Calculated properties

Task: estimate the r²SCAN+D3(BJ) result for a neutral Cl vacancy defect in tetragonal potassium actinium chloride KAcCl₄ (space group P4/mmm, tetragonal) (24 atoms per supercell, pure elements as reference).
Answer: formation energy 4.87 eV

Q: What does PET-MAD-S 1.6 (machine-learned potential) give for monoclinic KCaBrI₂ (space group P2₁/m, monoclinic)?
A: The cell volume per atom is 41.1 Å³/atom.

Task: estimate the DFT (PBEsol) result for Na2O (space group P-3m1).
Answer: cell volume per atom 18.7 Å³/atom
As measured, Na2O (Fm-3m) has a volume of 14.25 Å³/atom (diffraction).

Q: What does r2SCAN meta-GGA give for Zr at the Y position in orthorhombic yttrium iridium silicide YIr₂Si₂ (space group Cmme, orthorhombic) (sublattice concentration 1/6)?
A: The substitutional energy is 0.71 eV.

Task: estimate the DSH result for neutral Br on the Cl site in tetragonal Tl₂SeCl₂Br₄ (space group I4/m, tetragonal) (36-site supercell).
Answer: theoretical max. energy gap near EF 2.994 eV and theoretical energy gap between occupied and unoccupied states 2.994 eV

Task: estimate the HISS result for the (112̄0) surface of trigonal intermetallic Pd₂Cu₇ (space group P3̄1m, trigonal) (film 9.0 angstroms in thickness).
Answer: theoretical energy band gap 0.00 eV

Task: estimate the r²SCAN+SOC result for tetragonal intermetallic CaScTiPt₂ (space group I4̄m2, tetragonal).
Answer: cell volume per atom 21.1 Å³/atom

Q: What does r2SCAN meta-GGA give for Sr at the La position (site 1 of 2) in hexagonal La₄MnOSe₆ (space group P6₃mc, hexagonal) (sublattice concentration 1/8)?
A: The a is 9.844 Å, the lattice parameter c is 7.070 Å, the d_avg (doped site to nearest atom) is 2.535 Å and the volumetric strain based on volume per atom is 0.157 %.

Task: estimate the r²SCAN+SOC result for the (110) surface of tetragonal intermetallic IrRh₂Pt (space group P4/mmm, tetragonal) (film 9.6 angstroms in thickness).
Answer: electronic DOS in a window of about ±0.2 eV centered on the Fermi energy 1.327 states/eV per atom

Q: What does r²SCAN+rVV10 give for an isolated sheet of monoclinic tantalum tin platinum sulfide TaSnPtS₆ (space group Cm, monoclinic) (1 ML)?
A: The electronic DOS in a window of about ±0.2 eV centered on the Fermi energy is 0.390 states/eV per atom.

Task: estimate the r2SCAN meta-GGA result for the (001) surface of scheelite-type CaMoO4 (space group I41/a) (5.7 Å film).
Answer: average nearest-neighbour interatomic distance 1.864 Å, film thickness (nucleus to nucleus) 4.675 Å and shortest interatomic contact 1.749 Å

Task: estimate the r2SCAN meta-GGA result for a neutral Ti vacancy (site 1 of 3) in Ti6TaAlC4 (space group P-6m2) (48-atom cell, from the pure elements).
Answer: formation energy 5.89 eV

Task: estimate the r²SCAN+SOC result for the (101̄0) surface of hR24-WB₃ (space group R3̄m, rhombohedral) (film 4.5 angstroms in thickness).
Answer: electronic DOS in a window of about ±0.2 eV centered on the Fermi energy 0.339 states/eV per atom

Q: What does HSE12 give for Br at the I position in monoclinic BaTeI (space group C2/m, monoclinic) (sublattice concentration 1/10)?
A: The theoretical max. energy gap near EF is 1.962 eV and the theoretical energy gap between occupied and unoccupied states is 1.962 eV.

Task: estimate the TPSS result for orthorhombic cesium gold phosphide CsAu₂P (space group Cmcm, orthorhombic).
Answer: cell volume per atom 32.6 Å³/atom

Task: estimate the EAM (force field) result for Ag3Cu2Al3 (space group R3m).
Answer: G_VRH 34.45 GPa, E_Hill 93.26 GPa, C11 162.3 GPa, C12 84.97 GPa, C13 74.90 GPa and C33 161.2 GPa